Crystal & Symmetry & Case & Theory & Remark & Calculated electronic band gap [eV] & measured \\
\hline
MnSe (manganese monoselenide) & No. 119 & biaxially strained by +1% in the (110) plane & HSE06 & - & 2.77 & unstrained MnSe (NaCl type, Fm-3m): band gap 2.5 eV \\
ordered GaP0.5As0.5 & No. 26 & +3.6% uniaxial deformation along [010], cell otherwise fixed & HSE06@PBE & - & 1.23 & unstrained GaP0.5As0.5 (alloy, F-43m): band gap 2.0 eV (300 K) \\
SbNbC2 & - & sheet, +2.4% uniaxial strain in its plane, at right angles to a shortest lattice vector, other dimensions held & HSE06@PBE & - & 1.34 & - \\
YSc2N3 & I4/mmm & +0.8% biaxial strain in the (001) plane & BLYP & - & 0.21 & - \\
Fe2NF & No. 166 & - & PBEsol & - & 0.00 & - \\
Cs2ZrBr3I3 & R3m & +1% biaxial strain in the (0001) plane & TPSS & - & 2.18 & - \\
HfSnS4 & P-3m1 & +0.8% uniaxial strain along [11-20] & HSE06@PBE & - & 1.92 & - \\
ordered Mg0.5Zn0.5O & No. 156 & under uniaxial strain of -1% in the [0001] direction & HSE06@PBE & - & 3.49 & Mg0.5Zn0.5O (alloy): band gap 4.5 eV (film) \\
AlGaIn2S6 & No. 187 & P = 1 GPa & HSE06@PBE & - & 1.10 & - \\
Sn2CdMgSe4 & No. 65 & +1.6% uniaxial deformation along [001], cell otherwise fixed & PBE & - & 0.00 & - \\
beta-PdBi2 & - & biaxially strained by +2.4% in the (001) plane & LDA & - & 0.00 & unstrained PdBi2 (I4/mmm): band gap 0 eV (a metal, no gap) \\
GeSiS2Se2 & No. 5 & under uniaxial strain of -0.5% in the [001] direction & LDA & - & 1.44 & - \\
Sc2BiAlO6 & P-6m2 & - & WC & - & 1.90 & - \\
LiNaSe & No. 216 & -2.25% (001) biaxial strain, out-of-plane dimension fixed & PBE0@PBE & - & 4.19 & - \\
AgBaAs & No. 194 & +3% (10-10) biaxial strain, out-of-plane dimension fixed & r²SCAN & doubtful: the gap is so narrow that the bands may be crossed or inverted & 0.06 & - \\
Hg3Mg5S4Se4 & No. 160 & biaxially strained by -1.5% in the (0001) plane & PBE & doubtful: the gap is so narrow that the bands may be crossed or inverted & 0.02 & - \\